With PBEsol, we obtain for MnP-type iron monoarsenide in Pnma a formation energy per atom of -0.32 eV per atom. In the lab, it shows a formation enthalpy of -43.51 kJ/mol (westerveldite, 298.15 K).

Calculations on Cd2PI in P3m1 (+3% uniaxial deformation along [11-20]) with MACE-MPA-0 (machine-learned potential) yield a lowest optical-branch frequency at the BZ center (negative for an imaginary mode) of 32.37 cm⁻¹.

Calculations on β-mercury(II) sulfide with PBE yield an average volume per atom of 27.1 A^3/atom. Experimentally, it has a volume of 25.05 Å³/atom (diffraction).

Calculations on ordered HfS0.5Se0.5Te in Cm with PBE+D3(BJ) yield an average volume per atom of 26.2 A^3/atom.

With PBEsol, we obtain for SnBiScTe4 in R3m a conduction-band effective mass of 0.71 mₑ.

With HSE06@PBE, we obtain for PbSb2O6-type strontium metaantimonate in P-31m ((0001) biaxial strain, ε = -1.5%) a theoretical smallest direct gap of 4.960 eV.

With PBE, we obtain for PtFeNi2 in R3m a ρ of 12.09 g cm⁻³, an average nearest-neighbour interatomic distance of 2.533 angstrom, an a of 2.640 angstrom, a c-axis length of 25.14 angstrom and an avg. NN distance at the Fe site (12 neighbors) of 2.615 angstrom.

With r²SCAN, we obtain for Zr2NbWC4 in C2/m (+2.4% uniaxial strain along [100]) a largest Zr–ligand distance in the first coordination shell of 2.347 angstrom and an avg. transverse strain εT of -0.550 %.

With PBEsol, we obtain for ordered In0.75Ga0.25Te0.75Se0.25 in Immm (+2.4% uniaxial deformation along [100]) an average DOS within approximately ±0.2 eV of the Fermi level of 0.404 states/eV per atom and a tension-positive uniaxial stress of 1.915 GPa.

Calculations on Li2SnF6 (lithium hexafluorostannate) in P-31m with r²SCAN (remark: without LO-TO splitting) yield an ω_max(Γ) of 572 cm⁻¹.

Calculations on ordered In0.5Ga0.5N in P3m1 (+2% biaxial strain in (10-10), no Poisson relaxation) with GFN1-xTB (tight binding) yield a strain energy per atom of 7.333 meV/atom and an average in-plane normal stress (+ tensile, − compressive) of 3.789 GPa.

Calculations on Li2TeO3 in Cc (-1% biaxial strain in the (100) plane) with PBE yield a conduction-band effective mass of 1.15 mₑ.